Zn4MnTe4Se (I-4) | HSE06 | calculated energy band gap 2.44 eV
Bi3SbTe6 (P21/m) | HSE06+D3 | calculated energy band gap 0.95 eV
In15RhSe16S8 (P1, no. 1) | HSE06 | calculated energy band gap 1.77 eV
Ga2GeS (I-42d, no. 122) | HSE06 | calculated energy band gap 1.64 eV
SrLaAgS3 (Pnma, no. 62) | DD-r2SCANH with spin-orbit coupling | calculated energy band gap 3.46 eV
BaSrZnWO6 (F-43m, no. 216) | r²SCAN | calculated energy band gap 3.38 eV [lab value: BaSrZnWO6 (Fm-3m): band gap 3.5 eV (powder, 295 K, diffuse reflectance)]
HoCrB4 (Pbam, no. 55) | HSE06 (remark: 4f levels left out) | calculated energy band gap 0.00 eV
CaLaFeMoO6 (Pc, no. 7) | r2SCANh | calculated energy band gap 0.88 eV
cubic Na3SbSe4 (I-43m, no. 217) | HSE06 | calculated energy band gap 1.92 eV
Rb2S3 (Cmc2_1, no. 36) | HSE06 | calculated energy band gap 2.40 eV
Ag16Cu8RhP7Se32 (P1, no. 1) | HSE06 | calculated energy band gap 1.08 eV
BaLa7Mg5Nb3O24 (P1, no. 1) | HSE06 | calculated energy band gap 4.84 eV